Computed values

PET-OMat-S (machine-learned potential) gives B3 silver chloride a volume per atom of 27.7 A^3/atom. When AgCl (Fm-3m) is measured, the volume is 21.33 Å³/atom (diffraction).
PBE+D3(BJ) predicts that LaSbN2I2 (Pmm2) (at 1 GPa) has a volume per atom of 25.8 A^3/atom.
DFT (LDA) predicts that InAlSe3 (R32) has a volume per atom of 22.7 A^3/atom.
PET-MAD-S 1.6 (machine-learned potential) predicts that ordered ZnIn0.5Al1.5O4 (R-3m, No. 166) (external pressure of 8 GPa) has a volume per atom of 9.8 A^3/atom.
PET-OMat-S (machine-learned potential) gives hcp cadmium (external pressure of 2 GPa) a volume per atom of 21.6 A^3/atom. When Cd (P63/mmc) at ambient pressure is measured, the volume is 21.59 Å³/atom (diffraction).
SevenNet-0 (machine-learned potential) gives CGe2Si2Ta (P3m1, No. 156) (external pressure of 6 GPa) a volume per atom of 14.8 A^3/atom.
DFT (PBE) gives ordered Cd0.5Zn0.5WO4 (P2, No. 3) (ε_biax = +1.6% in the (100) plane) a volume per atom of 12.5 A^3/atom.
vdW-DF-cx gives CN2Zr3 (C2/m, No. 12) (C2/m ordering, 50% unlike pairs) a volume per atom of 12.3 A^3/atom.
PBE+D3(BJ) gives Cs2AuInBr6 (Fm-3m) (at 2 GPa) a volume per atom of 31.7 A^3/atom.
DFT (r2SCAN) predicts that TaRuO4 (tantalum ruthenium oxide) (Pmmm, No. 47) has a volume per atom of 11.2 A^3/atom.
PET-MAD-S 1.6 (machine-learned potential) predicts that the Ni-Ag-Cu-Al compound Ni2AgCuAl2 (Amm2, No. 38) has a volume per atom of 15.0 A^3/atom.
MACE-MPA-0 (machine-learned potential) gives Ta7W (Im-3m) (+3% biaxial strain in the (001) plane) a volume per atom of 18.3 A^3/atom.
BLYP+D3 predicts that ordered Mg0.25Zn0.75O (Pmm2, No. 25) (ε_biax = -0.75% in the (001) plane) has a volume per atom of 12.4 A^3/atom.
SevenNet-0 (machine-learned potential) gives InGaSbAs (P3m1) a volume per atom of 29.8 A^3/atom.
LAK predicts that Sc2InAlN4 (Cmmm) (+2% uniaxial strain along [100]) has a volume per atom of 11.3 A^3/atom.
DFT (PBEsol) gives bcc molybdenum (external pressure of 12 GPa) a volume per atom of 14.8 A^3/atom. Experiment gives Mo (Im-3m) at ambient pressure a volume of 15.58 Å³/atom (diffraction).
rev-vdW-DF2 predicts that PdS3SeW (P3m1, No. 156) has a volume per atom of 19.0 A^3/atom.
PET-OMat-S (machine-learned potential) gives high quartz (silica) (ε_biax = +1% in the (11-20) plane) a volume per atom of 14.2 A^3/atom. When unstrained SiO2 (P6222) is measured, the volume is 13.23 Å³/atom (diffraction).
PET-OMAD-S (machine-learned potential) predicts that ordered PdSe0.5Te0.5 (P-6m2, No. 187) (ε_biax = +2% in the (11-20) plane) has a volume per atom of 19.7 A^3/atom.
PET-OMat-S (machine-learned potential) gives PtPdAuIn (Pmm2) (+0.5% biaxial strain in the (001) plane) a volume per atom of 17.3 A^3/atom.
GFN1-xTB (tight binding) predicts that rutile titanium dioxide has a volume per atom of 9.3 A^3/atom. As measured, it has a volume of 10.41 Å³/atom (diffraction).
SevenNet-0 (machine-learned potential) predicts that NiCo3Si8 (nickel cobalt silicide) (Cmmm, No. 65) has a volume per atom of 13.0 A^3/atom.
MACE-MPA-0 (machine-learned potential) predicts that BaCaTi2O6 (P4/mmm) (+3% biaxial strain in the (110) plane) has a volume per atom of 12.9 A^3/atom.
PBE+U predicts that CoZnV2O7 (cobalt zinc vanadium oxide) (C2, No. 5) has a volume per atom of 14.0 A^3/atom.